Computed values

Within DFT-LDA, GaInAl2O6 (space group P-3m1) is found to have a volume of 10.0 Å³/atom.
LaBiO2Se (space group P21/m, No. 11) (uniaxially strained by +3% along [001]) was studied in DFT (r2SCAN), where its volume equals 21.4 Å³/atom.
Ga2AsSb (space group P3m1) (at 2 GPa) was studied in WC, where its volume equals 25.0 Å³/atom.
Experiment gives Rb2TiCl6 (Fm-3m) a volume of 27.13 Å³/atom (diffraction). Within r2SCAN-L, rubidium hexachlorotitanate (space group P-3m1, No. 164) is found to have a volume of 26.4 Å³/atom.
Experimentally, unstrained Nb3Au (Pm-3n) has a volume of 17.66 Å³/atom (diffraction). Nb3Au (space group Pm-3n, No. 223) ((111) plane strained biaxially by -1.5%) was studied in HISS, where its volume equals 17.4 Å³/atom.
YNiCuZn (space group R3m, No. 160) was studied in BEEF-vdW, where its volume equals 17.4 Å³/atom.
Ca2YZn3 (space group P4/mmm, No. 123) was studied in DFT (PBEsol), where its volume equals 22.9 Å³/atom.
strontium orthostannate (space group Cmce, No. 64) was studied in LDA+U, where its volume equals 14.3 Å³/atom.
NbW3 (space group Fm-3m, No. 225) was studied in LAK, where its volume equals 16.8 Å³/atom.
Within rVV10, Ta3Si4 (space group I4/mmm, No. 139) is found to have a volume of 15.6 Å³/atom.
Sr2HgO2Cl2 (space group C2/m, No. 12) ((001) plane strained biaxially by -1%) was studied in DFT (r2SCAN), where its volume equals 21.9 Å³/atom.
As measured, unstrained WP (Pnma) has a volume of 14.39 Å³/atom (diffraction). Within hybrid DFT (HSE06), MnP-type WP (space group Pnma) (+3% biaxial strain in the (001) plane) is found to have a volume of 14.9 Å³/atom.
Within DFT (r2SCAN), Zr2Pt3Al (space group R-3m, No. 166) is found to have a volume of 17.1 Å³/atom.
MgCdZn2Te4 (space group P-42m, No. 111) was studied in DFT-LDA, where its volume equals 30.2 Å³/atom.
Within HSE12s, Cs4H4TeSSe2 (space group Cm, No. 8) is found to have a volume of 35.8 Å³/atom.
chalcopyrite magnesium silicon nitride ((001) plane strained biaxially by +2%) was studied in DFT-LDA, where its volume equals 10.5 Å³/atom.